MACE-MPA-0 (machine-learned potential) gives Ag2 As1 Ca2 Sb1 (Pmm2) a formation enthalpy of -0.65 eV per atom. GGA-PBEsol gives MnFe2Pd4Ni5 (Pmm2) a length of lattice vector a of 3.683 Å, a b-axis lattice constant of 3.690 Å, a unit cell dimension c of 10.84 Å, a ρ of 9.988 g/cm3, a mean nearest-neighbor separation of 2.523 Å and a minimum first-shell distance around Mn of 2.588 Å. PET-MAD-S 1.6 (machine-learned potential) predicts that Bi1 Cu3 In1 Pd1 (P$\bar{6}$m2) has a volume of 17.0 Å^3/atom. MACE-MPA-0 (machine-learned potential) gives Mg1 S4 Se1 Zn4 (R3m) (remark: without LO-TO splitting) a highest Γ-point phonon frequency of 363 cm^-1. r²SCAN gives Cu1 Ge1 Mg2 O4 (Cm) a volume of 10.3 Å^3/atom. GGA-PBE predicts that a 2D form of Mo1 Se1 Te1 (remark: doubtful) has an ionization energy of 4.14 eV. r²SCAN gives Mg1 O10 Zn1 Zr4 (Amm2) (remark: without LO-TO splitting) a highest Γ-point phonon frequency of 718 cm^-1. GGA-PBEsol gives Pb2 S2 Sn1 Te1 (Immm) (-4.5% equibiaxial strain in (001)) a volume of 25.9 Å^3/atom. GGA-PBE gives calcium titanate (Pm$\bar{3}$m) (at the lattice parameters of CaZrO$_3$) a m$_e$* of 0.67 mₑ. AM05 predicts that Ga2 Ni1 Zn1 (P$\bar{3}$m1) has a DOS at the Fermi level of 0.494 states/eV per atom and an average v$_F$ of 8.132 10⁵ m/s. Experiment gives unstrained Na1 S2 Yb1 (R-3m) a band gap of 2.7 eV (optical absorption). HSE predicts that Na1 S2 Yb1 (R$\bar{3}$m) (uniaxially strained by -1% along [0001]) (remark: 4f levels left out) has a theoretical energy band gap of 3.30 eV. LDA gives Cs1 La1 Te2 (R$\bar{3}$m) a harmonic average of the effective mass of holes over crystal directions of 0.389 mₑ, a G$_H$ of 16.92 GPa, an aggregate Young's modulus Y (VRH) of 42.93 GPa, a C11 of 53.13 GPa and a C12 of 15.99 GPa. PET-OMat-S (machine-learned potential) predicts that Ga1 La2 O6 Ti1 (P4/mmm) has a lowest optical phonon frequency at Γ (imaginary shown as negative) of -25.92 cm^-1. PET-OMat-S (machine-learned potential) gives TiRuNi2Si8 (Cmmm) a G$_H$ of 68.17 GPa and an aggregate Young's modulus Y (VRH) of 176.1 GPa. GGA-PBE predicts that SrHf7 (Pmm2) (+2.25% biaxial strain in the (001) plane) has an average DOS within approximately ±0.2 eV of the Fermi level of 0.903 states/eV per atom, an elastic strain energy of 12.35 meV per atom and an average in-plane stress (tensile positive) of 3.499 GPa. GGA-PBEsol gives O6 S1 W1 (P6/mmm) (remark: doubtful: it includes the strain energy of another functional's geometry) a formation enthalpy of -1.12 eV per atom. PBE+D3(BJ) predicts that Al2AsSb (R3m) (-0.75% biaxial strain in the (0001) plane) has a lowest optical phonon frequency at Γ (imaginary shown as negative) of 57.94 cm^-1. Experiment gives LiBF4 (P3121) a formation enthalpy of -1839 kJ/mol, or -3.176 eV/atom (298 K, reaction calorimetry). GGA-PBE gives lithium tetrafluoroborate (Cmcm) (remark: doubtful: it includes the strain energy of another functional's geometry) a formation enthalpy of -2.90 eV per atom. r²SCAN predicts that C2 Ta1 Zr1 (P4/mmm) has a Debye temperature (elastic) of 642.6 K. PBEsol+SOC gives hcp ruthenium (at 2 GPa) an average DOS within approximately ±0.2 eV of the Fermi level of 0.763 states/eV per atom and an average v$_F$ of 7.032 10⁵ m/s. GGA-PBEsol predicts that Co1 Ir1 (R$\bar{3}$m) (+0.5% equibiaxial strain in (0001)) has a length of lattice vector a of 2.648 Å, a unit cell dimension c of 12.39 Å, a ρ of 16.63 g/cm3, a mean nearest-neighbor separation of 2.569 Å, a minimum first-shell distance around Ir of 2.569 Å and a maximum first-shell bond length around iridium of 2.648 Å. GGA-PBEsol gives Mo2 Se8 Sn1 Ti1 (C2/m) (uniaxially strained by -2% along [001]) a maximum first-shell bond length around tin of 2.737 Å and an average transverse strain of 0.452 %. GGA-PBEsol predicts that Al1 B4 In1 Ir4 (C2/m) has a ρ of 13.46 g/cm3, a mean nearest-neighbor separation of 2.243 Å, a length of lattice vector a of 12.72 Å, a b-axis lattice constant of 2.923 Å, a unit cell dimension c of 6.553 Å and a cell angle beta (conventional cell) of 105.1 deg. SCAN gives Ge1 O4 Pb1 (Cmmm) a formation enthalpy of -1.30 eV per atom.